DFT results

Formula; Symmetry; Functional; Cell volume per atom [Å³/atom]; experiment
monoclinic CuAsSe; P2₁/m, monoclinic; GGA-PBEsol; 17; CuAsSe (Pbcn): volume = 21.29 Å³/atom (diffraction)
tetragonal Sc₂NiGa; P4/mmm, tetragonal; GGA-PBEsol; 17; -